Calculated properties

According to PBEsol, MgZnO2 in P3m1 (-2% biaxial strain in the (10-10) plane) has a hole mass (harmonic mean over directions) of 1.183 m_e, an energy relative to the unstrained cell of 8.385 meV/atom and a mean in-plane stress, positive in tension of -7.282 GPa.
At the PBEsol level, SiGeO4 in P63mc shows an energy of formation of -2.1 eV per atom.
According to PBE, Na2AgSn in P63/mmc (remark: without LO-TO splitting) has a top optical phonon of 159 cm⁻¹.
At the rVV10 level, MoSn4S10 in P-3m1 (remark: doubtful: the average over energy may be far from the value at the Fermi level itself, and can even change the other way) shows a density of states within about 0.4 eV of the Fermi level of 0.231 states/eV per atom.
At the PW91 level, a two-dimensional structure of SbGaSe2Te (isotropic in-plane strain of +1%) (remark: doubtful) shows an ionization potential of 4.7 eV.
According to PBEsol, LaScInN3 in Imm2 (remark: doubtful) has a lattice constant c of 10.92 Å.
According to PBE+D3(BJ), MoSeTe in P-3m1 (ε_biax = +1% in the (0001) plane) has a volume of 22 Å³ per atom.
According to PET-OMat-S (machine-learned potential), VNbC2 in P-6m2 (ε_biax = -2% in the (0001) plane) (remark: without LO-TO splitting) has a top optical phonon of 674 cm⁻¹.
Experimentally, unstrained LiMn4O8 (P213) has a volume of 10.42 Å³/atom (293 K, diffraction). At the PET-OMat-S (machine-learned potential) level, LiMn4O8 in R-3m (uniaxial strain ε = +2% along [0001]) shows a volume of 12 Å³ per atom.
According to revPBE, MgZn4O8 in F-43m (remark: doubtful) has a density of states within about 0.4 eV of the Fermi level of 1.246 states/eV per atom.
At the PBEsol level, AgInPBr in I212121 (P = 4 GPa) shows a volume of 25 Å³ per atom.
According to PBE, Hf2ZrTiO8 in P2 (+1.6% uniaxial strain along [001], other dimensions held) has an energy relative to the unstrained cell of 1.984 meV/atom and a uniaxial stress, positive in tension of 3.300 GPa.
At the rVV10 level, Ru2NbCN2 in Pm shows an energy of formation of 0.1 eV per atom.
At the PBE level, Ni3AgCu2Sn2 in Pmm2 (ε_biax = +1.2% in the (001) plane) shows a volume of 15 Å³ per atom.
In the lab, SnSe2 (P-3m1) shows a band gap of 1.0 eV (n-type). According to MS2, CdI2-type tin diselenide has a theoretical band gap of 0.6 eV.
At the GW (G0W0 from PBEsol) level, ScGaN2 in R-3m (on the lattice of ScInN2) shows a theoretical smallest direct gap of 2.637 eV.
At the PBE level, Ru2CoCu in Pmmm (ε_biax = -1.5% in the (001) plane) (remark: doubtful) shows a density of states within about 0.2 eV of the Fermi level of 1.373 states/eV per atom and a mean Fermi velocity of 2.999 10⁵ m/s.
According to PBE, ScInO3 in R32 (remark: doubtful) has a hole mass (harmonic mean over directions) of 1.452 m_e.
At the PBEsol level, Cr6PSb5 in R32 shows a density of states within about 0.4 eV of the Fermi level of 0.643 states/eV per atom, a spin polarisation near the Fermi level of 17.79 % and a largest spin moment on one atom of 2.198 μB.
At the PBE level, La3YMn4Si4 in P4mm shows a largest spin moment on one atom of 2.000 μB.
At the MACE-MPA-0 (machine-learned potential) level, LiFe6Ga4 in R-3m shows a volume of 13 Å³ per atom.
According to r2SCAN, Heusler MnCo2Ge has a volume of 11 Å³ per atom.
According to PBEsol, LiInPI in R3m has a volume of 24 Å³ per atom.
According to r2SCAN, Ba3SnHf2O9 in P4/mmm has a lowest optical phonon at the zone centre (negative if imaginary) of 73.87 cm⁻¹.
According to MACE-MPA-0 (machine-learned potential), InScAl4N6 in Cm has an energy of formation of -1.2 eV per atom.
According to PBEsol, ferroelectric LiTaO3 in R3c (-4.5% biaxial strain in the (0001) plane, other dimensions held) has a mean distance to the nearest neighbour of 1.901 Å, a shortest distance from Li to its first shell of neighbours of 1.910 Å and a longest distance from Li to its first shell of neighbours of 2.161 Å.
According to PBEsol, Cd5ZnO6 in P-3m1 (+3% biaxial strain in the (0001) plane) has a lattice constant a of 3.366 Å, a lattice constant c of 15.62 Å, a density of 7.842 g/cm³, a mean distance to the nearest neighbour of 2.327 Å, a shortest distance from Zn to its first shell of neighbours of 2.230 Å and a longest distance from Zn to its first shell of neighbours of 2.230 Å.
At the SevenNet-0 (machine-learned potential) level, Ga2AlN2Sb in P3m1 (remark: doubtful: the cell is unstable against strain in DFT) shows an elastic constant C44 of 5.54 GPa and a Poisson's ratio (Hill average) of 0.351.
According to rev-vdW-DF2, B2 ScCu in Pm-3m has an elastic constant C44 of 50.28 GPa, a Poisson's ratio (Hill average) of 0.307, a longitudinal speed of sound in a polycrystal of 5.303 km/s, a transverse speed of sound in a polycrystal of 2.797 km/s and an elastic Debye temperature of 362.4 K.
According to PBE, NaNbO2 in P-6m2 has a theoretical band gap of 0.0 eV.
At the vdW-DF level, copper pyrophosphate in C2 (same cell size and shape as Cu2V2O7) (remark: doubtful: it relaxed to a cell whose proportions differ from the given one's by over 8%) shows a net moment of 0.0 μB per atom.
At the MACE-MPA-0 (machine-learned potential) level, AuCu2Sn in Amm2 shows an energy of formation of 0.0 eV per atom.